CIPS (CIPS); r²SCAN+rVV10; average volume per atom 21 Å^3/atom
Cs$_{2}$BrClF$_{2}$ (Cmmm, orthorhombic); DFT (r2SCAN); formation enthalpy -2.0 eV atom⁻¹
ThMnSe$_{3}$ (Cmcm, orthorhombic); r²SCAN, averaged at 300 K; average effective mass of holes 0.50 m_e
Zn$_{5}$Ni$_{3}$ (Cmmm, orthorhombic); DFT (r2SCAN); density ρ 8.64 g/cc; energy relative to the most stable decomposition products 27 meV/atom; cohesive energy of the solid 2.86 eV atom⁻¹; DOS at the Fermi level 0.42 per eV per atom
MoV$_{3}$P$_{4}$ (P$\bar{6}$m2, hexagonal); DFT (r2SCAN); bulk resistivity at room temperature 29 μΩ-cm
GaAcO$_{3}$ (R$\bar{3}$c, rhombohedral); DFT (r2SCAN); magnetic moment 0.0 μB/atom
BiCs$_{2}$Br$_{5}$ (Pnma, orthorhombic); r²SCAN+rVV10; lowest optic-mode frequency ω$_{opt}$,min -10 cm⁻¹; phonon ω$_{max}$ 167 cm⁻¹
Cr3Si-type PtMo$_{3}$; r²SCAN, from the optical spectrum; intraband plasma frequency 4.79 eV
NaCuZrSe3 (Pnma); hybrid DFT (HSE06); theoretical min. direct gap 1.13 eV; density ρ 5.05 g/cc; energy relative to the most stable decomposition products -30 meV/atom [experiment: band gap 1.0 eV (powder, diffuse reflectance)]
NbInO$_{3}$ (R3m, rhombohedral); DFT (r2SCAN); m$_{e}$* 1.74 m_e
AcBaTe$_{2}$ (P4/mmm, tetragonal); r²SCAN+rVV10; smallest principal value of ħω_p 3.75 eV; α$_{sol}$ (flat surface) 63 %; negative of the ratio of the real to the imaginary part of the permittivity at 800 nm 0.20
Ru$_{2}$CsSb$_{2}$ (I4/mmm, tetragonal); DFT (r2SCAN); density ρ 6.77 g/cc; energy relative to the most stable decomposition products 104 meV/atom; cohesive energy of the solid 3.90 eV atom⁻¹; DOS at the Fermi level 0.65 per eV per atom
HfGeTe$_{4}$ (Pmn2$_{1}$, orthorhombic); derived from a calculation of effective masses (r²SCAN on HSE06+D3's structure, without spin-orbit coupling); mean intralayer effective mass of holes with the r²SCAN functional 0.51 m_e
ZnLi$_{4}$Si$_{2}$ (R$\bar{3}$m, rhombohedral); r²SCAN+rVV10; density ρ 2.24 g/cc; energy relative to the most stable decomposition products 19 meV/atom; cohesive energy of the solid 2.81 eV atom⁻¹; DOS at the Fermi level 0.10 per eV per atom
Ga$_{2}$Ti (I4$_{1}$/amd, tetragonal); r²SCAN+rVV10; α$_{sol}$ (flat surface) 44 %; negative of the ratio of the real to the imaginary part of the permittivity at 555 nm 0.00; optical reflectivity at a wavelength of 555 nm 52 %; daylight transmittance at a film thickness of 10 nm 22 %; polarization contrast in reflectance at 555 nm 1 points; E$_{p}$,mid/E$_{p}$,max of the three principal plasma energies 1
CH$_{3}$Cl (Cmc2$_{1}$, orthorhombic); r²SCAN+D4; average volume per atom 12 Å^3/atom
cubic calcium metasilicate perovskite; hybrid DFT (HSE06); theoretical E$_{g}$ 5.8 eV
InTeCl (Pnnm); a calculation of effective masses (r²SCAN on HSE06+D3's structure, without spin-orbit coupling); hole effective mass in the lightest direction 0.67 m_e; maximum eigenvalue of the hole effective-mass tensor 1.30 m_e; separation ΔE between the top valence band and the next lower band at the hole band edge 0.03 eV; closest approach in energy of the next band to the lowest conduction band in the vicinity of the CBM 0.34 eV; closest approach in energy of the top valence band to the next lower band around the VBM 0.00 eV
Na2UO4 (Cmmm); r²SCAN+rVV10; average volume per atom 16 Å^3/atom [experiment: Na2UO4 (Pccn): volume 14.49 Å³/atom (diffraction)]
Tl3SeCl (P3m1); r²SCAN+rVV10; density ρ 7.49 g/cc; cohesive energy of the solid 2.84 eV atom⁻¹
TaPt (P4/mmm); r²SCAN+rVV10; density ρ 19.55 g/cc; energy relative to the most stable decomposition products -22 meV/atom; cohesive energy of the solid 7.93 eV atom⁻¹; DOS at the Fermi level 0.49 per eV per atom
cesium heptafluorotungstate(VI) (CsWF$_{7}$) (Pa$\bar{3}$, cubic); DFT (r2SCAN); theoretical min. direct gap 4.98 eV
Li$_{6}$O$_{4}$ (C2/m, monoclinic); DFT (r2SCAN); average volume per atom 8 Å^3/atom
ThCr2Si2-type Ir$_{2}$LaSi$_{2}$; DFT-PBEsol; lowest principal resistivity ρ$_{min}$ at 300 K (phonon scattering only) 12.94 μΩ-cm; resistivity anisotropy ρ$_{max}$/ρ$_{min}$ 2.59; electrical resistivity of a square nanowire 8 nm wide at 300 K 20.7 μΩ-cm
GaMgLi$_{2}$ (F$\bar{4}$3m, cubic); DFT (r2SCAN); average volume per atom 17 Å^3/atom
Sn$_{3}$Pt$_{2}$PdHf$_{3}$ (P3m1, trigonal), temperature: 300; PET-OMAD, anharmonic (SCPH), on a structure that the potential relaxed and DFT didn't; minimum static SCPH frequency in the supercell at 300 K with a machine-learning interatomic potential 30 cm⁻¹; SCPH static frequency of the lowest cell-doubling phonon at 300 K with an MLIP 30 cm⁻¹; static frequency of the lowest Γ-point optical phonon, if polar, at 300 K from SCPH with a machine-learned potential 58 cm⁻¹; anharmonicity measure σ^A at 300 K (SCPH, MLIP) 0.15; SCPH phonon free energy at 300 K using a machine learning interatomic potential -37.0 meV/atom; lowest temperature of dynamical stability from SCPH with an MLIP 0.0 K
WCs$_{6}$O$_{6}$ (R$\bar{3}$, rhombohedral); DFT (r2SCAN); density ρ 5.87 g/cc; energy relative to the most stable decomposition products 44 meV/atom; cohesive energy of the solid 4.05 eV atom⁻¹
tantalum digermanide (TaGe$_{2}$) (I4/mcm, tetragonal); r²SCAN+rVV10; average volume per atom 18 Å^3/atom [experiment: TaGe2 (P6222): volume 15.79 Å³/atom (diffraction)]
Tc$_{2}$Zr (Fd$\bar{3}$m, cubic); DFT (r2SCAN); DOS at the Fermi level 1.194 per eV per atom
Na$_{2}$N$_{2}$O$_{5}$ (C2, monoclinic); r²SCAN, of the electrons alone; index of refraction 1.496; refractive index anisotropy (Δn) 0.213
GaRhTiMg (F$\bar{4}$3m, cubic); r²SCAN, of the electrons alone, at long wavelengths; refractive index anisotropy (Δn) 0.000; index of refraction 4.620
CrFe$_{2}$Si (Fm$\bar{3}$m, cubic); DFT-PBE; average volume per atom 11 Å^3/atom